Simulation summary

When orthorhombic Sn$_3$Pb$_3$C$_4$Ge$_2$ [Pmm2] is calculated with DFT-r2SCAN, the maximum first-shell bond length around germanium is 2.703 Å. When triclinic C$_6$H$_{16}$O$_4$P$_2$ [P-1] is calculated with optPBE-vdW (remark: doubtful), the hole eff. mass (directional harmonic avg.) is 1.839 m₀. When orthorhombic MgHgTe$_2$ [Pmn2$_1$] (ε_[010] = +1.5%, uniaxial) is calculated with DFT-HSE06, the computed minimum direct band gap is 1.299 eV, the hole eff. mass (directional harmonic avg.) is 0.255 m₀, the total energy per atom referenced to zero strain is 0.937 meV/atom and the longitudinal stress in uniaxial tension (+) or compression (−) is 0.580 GPa. We ran MS-PBEl on rhombohedral NaUS$_4$ [R-3m] and found that its volume per atom is 23.9 Å3/atom. We ran r²SCAN+D3(BJ) on triclinic HfPtTe$_4$ [P1] and found that its formation enthalpy is -0.62 eV/atom. We ran DFT (LDA) on SrMnIn3 [Pm-3m] (+2% uniaxial strain along [001]) and found that its magnetic moment per atom is 0.00 μB per atom. We ran DFT-PBEsol on hexagonal MnPtFe$_6$ [P-6m2] (remark: doubtful) and found that its formation enthalpy is -0.03 eV/atom. When monoclinic In$_3$AlP$_2$Sb$_2$ [Pm] is calculated with PET-MAD-S 1.6 (machine-learned potential), the longitudinal wave velocity of the polycrystalline aggregate is 4.230 km s⁻¹, the transverse elastic wave velocity in the polycrystal is 2.280 km s⁻¹ and the elastic Debye temperature θ$_D$ is 247.6 K. We ran DFT-HSE06 on LiBiO3 [R3c] (on the lattice of LiNbO3) and found that its computed bandgap energy is 2.16 eV. Experiment gives unstrained LiBiO3 (Pccn) an optical gap of 1.8 eV (diffuse reflectance). When trigonal LaGa$_2$Si$_2$ [P-3m1] is calculated with DFT (LDA), the computed bandgap energy is 0.00 eV. We ran DFT (LDA) on chalcopyrite AgAlS$_2$ (P = 3 GPa) and found that its volume per atom is 19.4 Å3/atom. As measured, AgAlS2 (I-42d) at ambient pressure has a volume of 20.80 Å³/atom (diffraction). We ran DFT-PBEsol on cubic IrAl$_2$ [Fm-3m] (ε_[111] = +1%, uniaxial) and found that its volume per atom is 16.8 Å3/atom. When tetragonal CoNi$_3$Ge$_2$ [P4mm] is calculated with DFT-r2SCAN, the reflectance R at λ = 589 nm is 54.40 %, the index of refraction n for 589 nm light is 3.381, the k (589 nm) is 3.235, the index of refraction n for 193 nm light is 1.408 and the k (193 nm) is 2.112. We ran PET-OMat-S (machine-learned potential) on cubic ZnFeIr$_2$ [Fm-3m] (remark: without LO-TO splitting) and found that its highest optical phonon frequency at Γ is 216 cm⁻¹. We ran DFT (LDA) on hexagonal Kr [P6$_3$/mmc] and found that its computed minimum direct band gap is 6.809 eV. As measured, Kr (Fm-3m) has an optical gap of 10.17 eV (n=1 exciton in vacuum-ultraviolet absorption). We ran DFT-r2SCAN on tetragonal HfZrIr$_2$Co$_2$Cd$_2$ [P-4m2] and found that its volume per atom is 15.9 Å3/atom. We ran DFT-r2SCAN on orthorhombic Nb$_3$W$_6$Ta$_2$Mo [Immm] and found that its D(E) averaged from about 0.4 eV below to about 0.4 eV above E$_F$ is 0.577 states/eV per atom. When rhombohedral TiSnPtS$_6$ [R3] is calculated with DFT (LDA) (remark: doubtful: the gap is so narrow that the bands may be inverted), the electron effective mass is 1.05 m₀. We ran DFT-PBEsol on orthorhombic In$_3$BP$_4$ [Amm2] (remark: doubtful: the gap is so narrow that the bands may be crossed or inverted) and found that its computed minimum direct band gap is 0.078 eV. When tetragonal Zr$_2$PdNiCu$_2$In$_2$ [P-4m2] is calculated with r²SCAN+rVV10, the volume per atom is 16.3 Å3/atom. We ran HSE06+D3 on cubic GeF$_4$ [I-43m] (remark: doubtful: two programs disagree under rev-vdW-DF2) and found that its volume per atom is 16.4 Å3/atom. In the lab, it shows a volume of 16.50 Å³/atom (diffraction). When monoclinic Ge$_4$Si$_5$C$_3$ [Cm] (P = 4 GPa) is calculated with DFT-r2SCAN, the D(E) averaged from about 0.4 eV below to about 0.4 eV above E$_F$ is 0.272 states/eV per atom. We ran PET-OMAD-S (machine-learned potential) on rhombohedral MgAgPt$_3$Si [R3m] and found that its shear modulus (VRH average) is 69.60 GPa, its VRH Young's modulus is 183.8 GPa, its c$_{11}$ is 279.5 GPa, its c$_{12}$ is 118.1 GPa, its c$_{13}$ is 112.3 GPa and its c$_{33}$ is 292.0 GPa. We ran DFT-PBEsol on La2InO2 [I4/mmm] (+0.8% biaxial strain in the (001) plane) (remark: doubtful: the average over energy may be far from the value at the Fermi level itself, and can even change the other way) and found that its D(E) averaged from about 0.2 eV below to about 0.2 eV above E$_F$ is 0.967 states/eV per atom. When cubic CH$_4$ [I-43m] is calculated with rVV10, the computed bandgap energy is 7.59 eV. We ran PET-OMat-S (machine-learned potential) on tetragonal MnFe$_{11}$Ag$_4$Pd$_2$Ni$_2$ [I4mm] (remark: without LO-TO splitting) and found that its highest optical phonon frequency at Γ is 288 cm⁻¹. We ran DFT-PBEsol on monoclinic PbGeIn$_2$F$_{10}$ [C2] and found that its formation enthalpy is -2.34 eV/atom. We ran DFT-r2SCAN on tetragonal Hf$_2$TaNbCr$_8$ [P-4m2] and found that its incompressibility is 227 GPa. When trigonal HgCd$_2$S$_2$Se [P3m1] is calculated with DFT-PBEsol, the incompressibility is 58 GPa. We ran r²SCAN+D3(BJ) on monoclinic Au$_2$ClF$_3$ [C2] (C2 chemical order, 38% hetero-pairs) (remark: doubtful: it includes the strain energy of another functional's geometry) and found that its formation enthalpy is -0.77 eV/atom. We ran DFT-PBEsol on monoclinic InSbS$_2$ [C2/m] and found that its volume per atom is 25.9 Å3/atom. When cubic TiGa$_4$ [Im-3m] is calculated with TM, the D(E) averaged from about 0.4 eV below to about 0.4 eV above E$_F$ is 0.963 states/eV per atom.